Calculated properties

| Formula | Symmetry | System | Method | Mean atomic volume [Å^3/atom] | experiment |
|---|---|---|---|---|---|
| 15R-ZnS | R3m | - | Stillinger-Weber (force field) | 20 | volume 19.85 Å³/atom (15-layer polytype, diffraction) |
| LaNi3 | R-3m | -0.5% biaxial strain in the (0001) plane | CHGNet 0.3.0 (machine-learned potential) | 15 | unstrained LaNi3 (R-3m): volume 15.56 Å³/atom (diffraction) |
| Ga3AlAs4 | Amm2 | at 1.5 GPa | GFN1-xTB (tight binding) | 23 | - |
| InGa2N3 | P3m1 | - | PET-OMat-S (machine-learned potential) | 13 | - |
| manganese sulfide | R-3m | - | PBE | 17 | MnS (F-43m): volume 21.95 Å³/atom (diffraction) |
| LaBiCuS4 | I4mm | at 15 GPa | MACE-MPA-0 (machine-learned potential) | 18 | - |
| ordered Sn0.2Ge0.4Si0.4 | Cm | -3% biaxial strain in the (100) plane | PBEsol | 23 | - |
| ordered W0.25Mo0.75N | P-3m1 | +2% biaxial strain in the (0001) plane | PBE | 10 | - |
| ordered Si0.5Ge0.5 | P3m1 | +0.75% biaxial strain in the (0001) plane | PBEsol | 22 | - |
| ReMoN2O2 | Pc | at 4 GPa | CHGNet 0.3.0 (machine-learned potential) | 10 | - |
| niobium | Im-3m | at 8 GPa | PBEsol | 17 | Nb (Im-3m) at ambient pressure: volume 18.56 Å³/atom (diffraction) |
| ScYAl2O6 | P-3m1 | - | PET-OMat-S (machine-learned potential) | 11 | - |
| TiOTe | P3m1 | - | PBE | 21 | - |
| ordered Hf0.5Ti0.5N | P-6m2 | +2% uniaxial strain along [1-100] | CHGNet 0.3.0 (machine-learned potential) | 11 | - |
| lanarkite (Pb2SO5) | - | - | r2SCAN | 16 | volume 15.61 Å³/atom (diffraction) |
| Na2AgF4 | Cmmm | - | PBEsol | 15 | - |
| hcp La | P63/mmc | +1.6% biaxial strain in the (0001) plane | PBEsol | 36 | unstrained La (Fm-3m): volume 37.13 Å³/atom (diffraction) |
| NiCuAl2 | P4/mmm | - | PBE | 13 | - |
| Zr2CoAg | Amm2 | -1% biaxial strain in the (010) plane | PET-OMat-S (machine-learned potential) | 19 | - |
| YScSi2O7 | C2 | - | r2SCAN | 12 | - |
| zinc-blende gallium nitride | - | at 10 GPa | LDA | 11 | GaN (P63mc) at ambient pressure: volume 11.52 Å³/atom (diffraction) |
| Cd3SeTe2 | P-3m1 | at 1 GPa | MACE-MPA-0 (machine-learned potential) | 27 | - |
| In | I4/mmm | - | PBEsol | 26 | volume 26.14 Å³/atom (diffraction) |
| ordered Hf0.5Zr0.5N | P4/mmm | -1% uniaxial strain along [100] | SevenNet-0 (machine-learned potential) | 12 | - |